We ran r2SCAN meta-GGA on tetragonal SrCuAg [I-4m2] and found that its plasma frequency is 4.21 eV, its rms Fermi velocity is 6.49 ×10⁵ m/s, its resistivity times mean free path is 19.8 ×10⁻¹⁶ Ω m², its lowest plasma frequency is 3.82 eV, its highest plasma frequency is 4.88 eV and its resistivity times mean free path along best axis is 13.6 ×10⁻¹⁶ Ω m².

When orthorhombic Ba2GeSi [Amm2] is calculated with r2SCAN meta-GGA, the states at the Fermi level per eV per atom of its element (Ba 5d) is 0.46, the states at the Fermi level per eV per atom of its element (Ge 4s) is 0.020, the states at the Fermi level per eV per atom of its element (Ge 4p) is 0.16 and the states at the Fermi level per eV per atom of its element (Si 3p) is 0.19.

When Bi2MgCrO6 [P-1] is calculated with HSE06 hybrid DFT, the computed band gap is 1.14 eV.

We ran r2SCAN meta-GGA on monoclinic Ag7ZnAl4 [C2/m] and found that its states at the Fermi level per eV per atom of its element (Ag 4d) is 0.040, its states at the Fermi level per eV per atom of its element (Zn 3d) is 0.005 and its states at the Fermi level per eV per atom of its element (Al 3p) is 0.33.

When orthorhombic YbPdIn2 [Cmcm] is calculated with r2SCAN meta-GGA, the interband ε2 (0.5 eV) is 112, the interband ε2 (0.75 eV) is 42, the interband ε2 (1 eV) is 28, the interband ε2 (1.25 eV) is 26, the interband ε2 (1.5 eV) is 23 and the interband ε2 (2 eV) is 15.

When NaTi2O4 [Pnma] is calculated with r²SCAN+U, the unscreened plasma energy of free electrons is 1.66 eV, the least unscreened plasma energy over polarisations is 0.19 eV, the lowest plasmon is 1.24 eV, the interband onset is 0.93 eV, the width of clear window above plasmon is 0.00 eV and the sunlight absorbed by an opaque piece is 82 %.

In experiments on CdZn3Se4 (alloy, F-43m), the band gap is 2.46 eV (film, 15 K, photoluminescence). We ran GW (G0W0 from r²SCAN) on CdZn3Se4 [Amm2] and found that its computed band gap is 2.28 eV.

When rhombohedral NaCeIn2Br6 [R3] is calculated with r²SCAN+U, the distance to the next valence band of its spin is 0.46 eV and the distance to the valence top of the other spin is 0.46 eV.